With DFT (PBEsol), we obtain for orthorhombic ordered SnS₁.₅Se₀.₅ [Imm2] a mean atomic volume of 24.0 A^3/atom.

With LAK, we obtain for hexagonal Ti₂ScB₆ [P6/mmm] a mean atomic volume of 9.1 A^3/atom.

With DFT (r2SCAN), we obtain for rhombohedral NbTiC [R3m] a mean atomic volume of 13.7 A^3/atom.

With hybrid DFT (HSE06), we obtain for Fe2Pt3Co [C2/m] a mean atomic volume of 14.1 A^3/atom.

Calculations on infinite-layer CuCaO₂ (+1.6% biaxial strain in the (110) plane) with PET-OMat-S (machine-learned potential) yield a mean atomic volume of 12.3 A^3/atom.

With DFT (PBEsol), we obtain for orthorhombic In₂Al₂N₂PAs [Pmm2] (-1% biaxial strain in the (100) plane) a mean atomic volume of 17.5 A^3/atom.

Calculations on tetragonal AlLaGe [I4₁md] with DFT (r2SCAN) yield a mean atomic volume of 23.6 A^3/atom. Experiment gives it a volume of 23.23 Å³/atom (diffraction).

Calculations on monoclinic ordered Ba₁.₅Sr₀.₅SnTe₃ [Cm] with DFT (PBEsol) yield a mean atomic volume of 37.4 A^3/atom.

Calculations on CrB-type YSi (+1.6% uniaxial strain along [100]) with DFT (r2SCAN) yield a mean atomic volume of 21.9 A^3/atom.

With HISS+SOC, we obtain for orthorhombic Al₆Ga₃ZrHf₂ [Fmmm] (at 4 GPa) a mean atomic volume of 16.6 A^3/atom.

With r2SCAN+rVV10, we obtain for Pb4STe3 [C2/m] a mean atomic volume of 32.0 A^3/atom.

With hybrid DFT (HSE06), we obtain for V3In [Pm-3n] a mean atomic volume of 15.1 A^3/atom.